Computed values

N12 gives the cobalt aluminum silicide CoAlSi [F-43m, #216] an energy of formation of -0.51 eV per atom.
optB86b-vdW predicts that Mo2S5TeW [Cm, #8] has a mean electron mass of 0.64 electron masses.
r2SCAN gives MnP-type tungsten phosphide (+4.5% isotropic strain within the (001) plane) a density of states within about 0.2 eV of the Fermi level of 0.479 states/eV per atom, an energy relative to the unstrained cell of 51.77 meV/atom and a mean in-plane stress, positive in tension of 11.43 GPa.
r2SCAN predicts that WZrGe2 [P-6m2] has a mean Fermi velocity of 3.931 10⁵ m/s, a Drude plasma energy (mean over directions) of 4.759 eV, a Drude plasma energy (in the basal plane) of 5.173 eV, a Drude plasma energy (along c) of 3.798 eV, a resistivity times mean free path, ρλ (mean over directions) of 12.88 10⁻¹⁶ Ω m² and a resistivity times mean free path, ρλ (in the basal plane) of 10.75 10⁻¹⁶ Ω m².
PBEsol gives CaMnO8S2 [C2/m, #12] (remark: doubtful: two programs disagree under PBEsol) a lowest optical phonon at the zone centre (negative if imaginary) of -25.20 cm⁻¹.
PBEsol gives B2CSe [I-42d, #122] (remark: doubtful) a mean electronic relative permittivity of 8.850 and a long-wavelength refractive index (mean over directions) of 2.975.
PBEsol predicts that Ca3O6Se [R-3, #148] has a hole mass (harmonic mean over directions) of 2.201 m_e, a shear modulus (Hill average) of 57.71 GPa, a Young's modulus (Hill average) of 149.2 GPa, an elastic constant C11 of 223.4 GPa, an elastic constant C12 of 83.94 GPa and an elastic constant C13 of 63.27 GPa.
HSEsol gives LaIr intermetallic [R-3m, #166] a lowest optical phonon at the zone centre (negative if imaginary) of 59.83 cm⁻¹.
Experimentally, unstrained La2O3 (P-3m1) has an electronic permittivity of 4 (refractive index squared) and a refractive index of 2.03 (at 589 nm, only one index listed). PBEsol gives hexagonal lanthana [P-3m1, #164] (ε_[11-20] = +3%, uniaxial) a lowest optical phonon at the zone centre (negative if imaginary) of 103.3 cm⁻¹, a mean electronic relative permittivity of 4.889 and a long-wavelength refractive index (mean over directions) of 2.211.
PET-OMat-S (machine-learned potential) predicts that the cesium sodium thallium chloride CsNa2TlCl4 [P2/m, #10] has a volume of 30.5 Å³ per atom.
LDA gives Ga2SSeTe [Cm, #8] a volume of 24.9 Å³ per atom.
In the lab, Ga0.25In0.75As (alloy, F-43m) shows a band gap of 0.57 eV (13 K, photoluminescence). HSE06 predicts that ordered Ga0.25In0.75As [P-3m1, #164] has a calculated band gap of 0.00 eV.
LDA gives Ga2NSb [Pmc21, #26] (under 6 GPa pressure) a volume of 17.3 Å³ per atom.
LAK predicts that Ni3SnN [Pm-3m] (+1.5% biaxial strain in the (111) plane) has a volume of 12.3 Å³ per atom.
PBEsol predicts that Y2ZrScP2 [Immm] (-0.8% biaxial strain in the (001) plane) has a volume of 19.8 Å³ per atom.
HSE06 gives the nickel palladium silver oxide NiPdAg2O4 [P2/m, #10] (+1% isotropic strain within the (001) plane) a calculated band gap of 1.11 eV.